First-principles data

Task: estimate the rev-vdW-DF2 result for a film with its surfaces parallel to the (100) planes of FePt2Ni (ca. 9 Å thick, outermost iron exchanged for ruthenium).
Answer: workfunction 5.5 eV

Task: estimate the HSE result for Nb2MoGa2 in P4/mbm, No. 127.
Answer: mean density of states in a window of roughly ±0.2 eV centred on EF 0.245 states/eV per atom

Task: estimate the GGA-PBEsol result for La2Ru2Ga in C2/c, No. 15.
Answer: mean density of states in a window of roughly ±0.4 eV centred on EF 0.655 states/eV per atom, shear modulus (VRH average) 23.85 GPa, Young's modulus (Voigt–Reuss–Hill average) 66.24 GPa, Γ-point frequency of the computational cell's topmost phonon branch 223.9 cm⁻¹, Poisson's ratio (Voigt–Reuss–Hill average) 0.389 and speed of sound (longitudinal, polycrystalline) 3.889 km/s

Task: estimate the HSE12s result for phosphorus substituting for oxygen (site 1 of 3) in BiBO3 in P2_1/c, No. 14 (substitution level 1/24).
Answer: calculated largest spacing between adjacent energy levels near the Fermi level 2.038 eV, calculated energy of the lowest unoccupied state relative to the highest occupied state 1.628 eV, total spin moment per cell 1 μ_B and largest local magnetic moment (spin contribution) 0.308 μ_B

Q: What does r²SCAN+D3(BJ) give for a neutral oxygen vacancy defect (next to 1 Al, 1 Ga and 2 Mg) in MgGaAlO4 in C2/m, No. 12 (42 atoms per supercell)?
A: The calculated largest spacing between adjacent energy levels near the Fermi level is 3.597 eV and the calculated energy of the lowest unoccupied state relative to the highest occupied state is 3.597 eV.

Q: What does LDA give for Cd6S2SeTe3 in P3m1, No. 156?
A: The calculated energy of the lowest unoccupied state relative to the highest occupied state is 0.000 eV.

Q: What does r²SCAN+D3(BJ)+SOC give for the (100) surface of Ca3Mg2In3 in Immm (11.7 Å film)?
A: The workfunction is 3.5 eV.

Q: What does HSE give for RbKMgH4 in I4mm, No. 107?
A: The calculated lowest direct band-gap energy E_dir is 4.716 eV.

Task: estimate the PBEsol+DMFT result for LaTiNbO6 in C2, No. 5.
Answer: maximum dynamically screened moment of a d shell in the paramagnetic state 0.031 μ_B and largest instantaneous d-shell moment m_inst 1.170 μ_B

Task: estimate the SG4 result for Ti4InSnC2(11-20) surface in P-6m2, No. 187 (slab thickness = 7.8 Å).
Answer: mean density of states in a window of roughly ±0.2 eV centred on EF 0.669 states/eV per atom

Q: What does r²SCAN give for Ba3Al2Sn2(100) surface in Immm, No. 71 (slab thickness = 11.4 Å)?
A: The surface formation energy is 0.8 J/m².

Q: What does HSE12s give for tetragonal YNbO4(101) surface (slab thickness = 14.0 Å) (remark: doubtful: the cells may differ in a second way, such as a distortion that only some of them made, so their differences needn't come from the stated change)?
A: The calculated lowest direct band-gap energy E_dir is 5.517 eV.
Measurements on bulk YNbO4 (C2/c) find a band gap of 4.4 eV (transmittance).

Q: What does GGA-PBEsol give for Sr4Al3In in Pm?
A: The cell volume per atom is 37 Å^3/atom.

Task: estimate the LDA result for ε-Ti2N in P42/mnm (remark: doubtful: it includes the strain energy of another functional's geometry).
Answer: E_f -1.6 eV per atom
In the lab, it shows a formation enthalpy of -397.4 kJ/mol, or -1.373 eV/atom (handbook value quoted as experimental).

Task: estimate the SevenNet-l3i5 (machine-learned potential) result for iridium substituting for platinum in L12 PtNi3 (substitution level 1/8).
Answer: substitution energy 0.5 eV

Q: What does GGA-PBEsol give for silicon substituting for antimony (next to 1 Au, 2 Pt and 1 Sb) in Pt3AuSb8 in R-3, No. 148 (substitution level 1/16)?
A: The mean density of states in a window of roughly ±0.4 eV centred on EF is 0.258 states/eV per atom.

Q: What does r²SCAN+rVV10 give for ScTiIrNi(110) surface in F-43m, No. 216 (slab thickness = 10.9 Å)?
A: The surface formation energy is 1.8 J/m².

Task: estimate the PET-MAD-S 1.6 (machine-learned potential) result for lead substituting for indium (4-fold site) in Sr2Zn4In3Ge in C222, No. 21 (substitution level 1/9).
Answer: substitution energy 0.2 eV

Q: What does BEEF-vdW give for the (100) surface of Ti7Rh in Immm (7.7 Å film)?
A: The calculated energy gap is 0.0 eV.

Q: What does PET-OMat-S (machine-learned potential) give for Ni3Al in Pmmn?
A: The E_f is -0.4 eV per atom.
Measurements on Ni3Al (α', Pm-3m) find a formation enthalpy of -150.8 kJ/mol.

Task: estimate the LDA result for ordered Pt5In0.5Ga2.5 in P2/m, No. 10.
Answer: mean density of states in a window of roughly ±0.4 eV centred on EF 0.298 states/eV per atom

Task: estimate the PET-MAD-S 1.6 (machine-learned potential) result for a neutral Fr vacancy in FrGaP in Immm (30-atom cell, from the pure elements).
Answer: defect formation enthalpy ΔHf 1.5 eV

Task: estimate the HSE result for the (110) surface of Au3InSb2 in I4/mmm (11.2 Å film).
Answer: calculated energy gap 0.0 eV

Q: What does HSE give for Si3Ge2Sn(010) surface in Cm, No. 8 (d_slab = 8.0 Å, hydrogen termination)?
A: The EA is 3.2 eV.